formula & symmetry & functional & cell volume per atom [Å³ per atom] & lab value \\
\hline
α-Ga2O3 & R-3c & LDA & 9.7 & Ga2O3 (C2/m): volume 10.44 Å³/atom (273 K, diffraction) \\